Computed values

According to DFT-PBEsol, Mg$_{3}$Zn$_{2}$O$_{5}$ in No. 166 (at p = 2 GPa) (remark: without LO-TO splitting) has an ω$_{max}$(Γ) of 654 cm-1.

At the HISS level, Ag$_{2}$GeS$_{2}$Te in No. 36 (remark: without LO-TO splitting) shows an ω$_{max}$(Γ) of 426 cm-1.

According to MACE-MPA-0 (machine-learned potential), KTlGe in P-6m2 (remark: without LO-TO splitting) has an ω$_{max}$(Γ) of 137 cm-1.

At the DFT-PBEsol level, HfZr$_{3}$Pt$_{2}$ in No. 99 (remark: without LO-TO splitting) shows an ω$_{max}$(Γ) of 227 cm-1.

At the SevenNet-0+D3(BJ) (machine-learned potential) level, SrReF$_{6}$ in No. 148 (remark: doubtful: it relaxed to a cell whose proportions differ from the given one's by over 8%; without LO-TO splitting) shows an ω$_{max}$(Γ) of 611 cm-1.

According to r²SCAN+rVV10, Ge$_{3}$Te$_{4}$ in No. 166 (in the Sn$_{3}$Te$_{4}$ lattice) (remark: without LO-TO splitting) has an ω$_{max}$(Γ) of 180 cm-1.

At the DFT-PBEsol level, Rb$_{3}$Al$_{2}$GaBi$_{3}$H$_{3}$ in No. 146 (under uniaxial strain of +3% in the [1$\bar{1}$00] direction) (remark: without LO-TO splitting) shows an ω$_{max}$(Γ) of 1552 cm-1.

At the DFT (LDA) level, epsilon-molybdenum(VI) oxide (remark: without LO-TO splitting) shows an ω$_{max}$(Γ) of 1036 cm-1. As measured, MoO3 (Pnma) has a highest zone-centre phonon of 996 cm⁻¹ (298 K, b_u Mo-O1 stretch, infrared spectroscopy).

At the AM05 level, NiAs-type BaO in P63/mmc (+2% biaxial strain in the (10-10) plane, other dimensions held) (remark: without LO-TO splitting) shows an ω$_{max}$(Γ) of 405 cm-1. Experimentally, unstrained BaO (Fm-3m) has a highest zone-centre phonon of 146 cm⁻¹ (infrared TO mode).

At the DFT (LDA) level, IrN2 in P21/c (+1.5% uniaxial strain along [100]) (remark: without LO-TO splitting) shows an ω$_{max}$(Γ) of 892 cm-1.

According to DFT (LDA), TiS2 in P42/mnm (remark: without LO-TO splitting) has an ω$_{max}$(Γ) of 422 cm-1.

According to MACE-MPA-0 (machine-learned potential), Ba$_{2}$Zn$_{2}$SiIn in No. 187 (remark: without LO-TO splitting) has an ω$_{max}$(Γ) of 195 cm-1.

At the DFT-r2SCAN level, PtRhB$_{2}$ in No. 119 (at p = 3 GPa) (remark: without LO-TO splitting) shows an ω$_{max}$(Γ) of 828 cm-1.

According to vdW-DF2, V2Ir3In in P4/mmm (remark: without LO-TO splitting) has an ω$_{max}$(Γ) of 271 cm-1.

At the DFT-PBEsol level, ZnHgSeTe in No. 156 (under biaxial strain of +3% in the (001) plane, other dimensions fixed) (remark: without LO-TO splitting) shows an ω$_{max}$(Γ) of 202 cm-1.

At the r²SCAN+D3(BJ) level, Ga7AlS8 in P3m1 (remark: without LO-TO splitting) shows an ω$_{max}$(Γ) of 466 cm-1.

At the DFT-PBEsol level, Cd$_{2}$SnSSe$_{2}$ in No. 156 (in the Cd$_{2}$ZnSSe$_{2}$ lattice) (remark: without LO-TO splitting) shows an ω$_{max}$(Γ) of 314 cm-1.

According to DFT-HSE06, ZnAl2B6 in P6/mmm (remark: without LO-TO splitting) has an ω$_{max}$(Γ) of 981 cm-1.

According to DFT-PBEsol, AuInAg$_{2}$ in No. 123 (remark: without LO-TO splitting) has an ω$_{max}$(Γ) of 151 cm-1.

According to DFT-HSE06, B19 VPt (under uniaxial strain of -1.6% in the [010] direction) (remark: without LO-TO splitting) has an ω$_{max}$(Γ) of 258 cm-1.

At the DFT (LDA) level, rock salt scandium monoselenide ((001) in-plane biaxial strain of +2%) (remark: without LO-TO splitting) shows an ω$_{max}$(Γ) of 265 cm-1.

According to DFT-r2SCAN, Sr2AgAuO4 in C2/m (-0.5% biaxial strain in the (100) plane) (remark: without LO-TO splitting) has an ω$_{max}$(Γ) of 553 cm-1.

At the DFT-r2SCAN level, YbCo2 in Fd-3m (+3% biaxial strain in the (001) plane) (remark: without LO-TO splitting) shows an ω$_{max}$(Γ) of 256 cm-1.

At the GAM level, Ba$_{2}$P in No. 141 (remark: without LO-TO splitting) shows an ω$_{max}$(Γ) of 197 cm-1.